First-principles data

When HgNaPS4 in I-4 is calculated with HISS, the calculated smallest direct gap is 4.319 eV and the hole mass (harmonic mean over directions) is 1.481 m_e.
We ran DFT-HSE06 on Au3Rb5O2 in Pbam and found that its calculated smallest direct gap is 1.902 eV.
We ran DFT-PBEsol on a Zn4MgS3Te2(11-20) slab in R3m (6.0 Å thick film) and found that its calculated smallest direct gap is 2.254 eV.
Experiment gives bulk GaCd2AgSe4 (Pmn21) a band gap of 1.7 eV (293 K, optical absorption edge). When a GaCd2AgSe4(010) slab in Cm (4.2 Å thick film) is calculated with r2SCAN+D4, the calculated smallest direct gap is 2.134 eV.
When the (100) surface of FrNaH2 in P4/nmm (4.5 Å film) is calculated with DFT-HSE06, the calculated smallest direct gap is 3.653 eV.
We ran HISS on the (100) surface of PbSn2S2Se in Cmc21 (11.3 Å film) and found that its calculated smallest direct gap is 1.420 eV.
When a film, in (110) orientation, of ordered Zr0.5Ti0.5O2 (~7 Å thick ({100} of the parent tetragonal lattice)) is calculated with DFT-HSE06, the calculated smallest direct gap is 4.301 eV.
As measured, HfO2 (P21/c) has a smallest direct gap of 5.61 eV (monoclinic, powder, 300 K, diffuse reflectance). We ran sX-LDA on monoclinic hafnia and found that its calculated smallest direct gap is 5.312 eV.
When an AgYBaSe3(110) slab in Cmcm (4.0 Å thick film) is calculated with HSE12s, the calculated smallest direct gap is 1.933 eV.
We ran DFT-PBEsol on a GaB3N3P(11-20) slab in P3m1 (4.3 Å thick film) and found that its calculated smallest direct gap is 0.432 eV.
We ran HISS on WSnCdO6 in P42nm and found that its calculated smallest direct gap is 4.471 eV.
We ran HSE12+SOC on a PtLa2N2(001) slab in I4/mmm (12.6 Å thick film) and found that its calculated smallest direct gap is 0.566 eV.
We ran DFT-HSE06 on CdSrRaSb2 in Cmc21 and found that its calculated smallest direct gap is 1.006 eV.
We ran DFT-HSE06 on a Tl3ClBr2(100) slab in Immm (11.5 Å thick film) and found that its calculated smallest direct gap is 2.863 eV.
We ran HSE06+D3 on a sheet of NiO2 in P63mc (4 layers) and found that its calculated smallest direct gap is 2.895 eV.
When a PbAg2Br4(110) slab in C2/m (8.5 Å thick film) is calculated with HSE03, the calculated smallest direct gap is 3.660 eV.
We ran DFT-PBEsol on a TaZrScO6(100) slab in P42nm (9.6 Å thick film) and found that its calculated smallest direct gap is 3.561 eV.
We ran DFT-HSE06 on Au2RbPSe4 in I222 and found that its calculated smallest direct gap is 2.281 eV.
We ran DFT (LDA) on a Tl2MgSiTe4(100) slab in I-42m (12.5 Å thick film) and found that its calculated smallest direct gap is 0.841 eV.
When a 2D sheet of Mo3S5Te in Cm (2-layer slab) is calculated with r2SCAN-L, the calculated smallest direct gap is 1.004 eV.
When a 2D sheet of ZrHfSe3Te in C2/m (number of layers: 1) is calculated with rVV10 (remark: doubtful: the gap is so narrow that the bands may be crossed or inverted), the calculated smallest direct gap is 0.112 eV.
When Sr3BaSb2O in I4mm is calculated with HISS, the calculated smallest direct gap is 1.605 eV.
When a TiK2Br4I2(001) slab in C2/m (12.5 Å thick film) is calculated with DFT-HSE06, the calculated smallest direct gap is 2.438 eV.
We ran DFT-r2SCAN on a CaRbSb(100) slab in P4/nmm (13.3 Å thick film) and found that its calculated smallest direct gap is 1.463 eV.